Simulation summary

Calculations on Li2 P2 Si1 (#9) with DD-r²SCANH yield an excess of the least direct gap over the band gap by DD-r2SCANH of 0.00 eV.
Calculations on Cu1 Mn1 Na1 Se2 (#186) with r2SCAN yield a largest atomic moment of 4.13 μB, a magnetisation of 0.00 T and a lead of parallel spins over the best other order of -93 meV per magnetic atom.
Calculations on SrV2O5 (Pmmn) with r²SCAN+U yield a calculated band gap of 1.7 eV.
With r²SCAN+U, we obtain for K6Ni5Mn6O21(O2) (P1) a largest atomic moment of 2.66 μB, a magnetisation of 0.00 T and a lead of parallel spins over the best other order of -5 meV per magnetic atom.
With r2SCAN, we obtain for OsBeSi (Pnma) a volume of 12 Å³/atom.
With PBE, we obtain for La2Ir8B7 (P1) a net moment of 0.0 μB/atom.
Calculations on Cu1 Ge1 La1 Se4 (#82) with r²SCAN+rVV10 yield a bulk modulus of 50 GPa.
With r2SCAN, we obtain for Ba1 Li1 P7 (#2) a volume of 28 Å³/atom.
As measured, Bi1 I1 O2 Sr1 (Cmcm) has a volume of 22.80 Å³/atom (diffraction). With PBE, we obtain for Bi1 I1 O2 Sr1 (#63) a volume of 24 Å³/atom.
Calculations on Cs1 Ga1 Ge1 O4 (#173) with r²SCAN+rVV10 yield an energy of formation of -2.0 eV/atom.
Calculations on Ni2 Y1 (#191) with r2SCAN yield a shear modulus of 42 GPa and a Young's modulus of 112 GPa.
Calculations on NaBC (P63/mmc) with QSGW with the vertex yield a band gap by QSGW with the vertex of 2.20 eV and a least direct gap by QSGW with the vertex of 2.30 eV.
Calculations on LiCuAl2Se4 (I-4) with r²SCAN+rVV10 yield a volume of 22 Å³/atom.
Calculations on Ag1 F3 Mn1 (#221) with r²SCAN+U yield a net moment of 0.0 μB/atom.
Calculations on Nb2CCl2 (R-3m) with r²SCAN+rVV10 yield a density of 5.32 g/cm³, an energy above competing phases of -19 meV/atom, a cohesive energy of 6.03 eV/atom and a states at Fermi level of 0.34 per eV per atom.
With HSE06+D3, we obtain for Al7 Cr6 Cu7 Se20 (#5) a volume of 22 Å³/atom.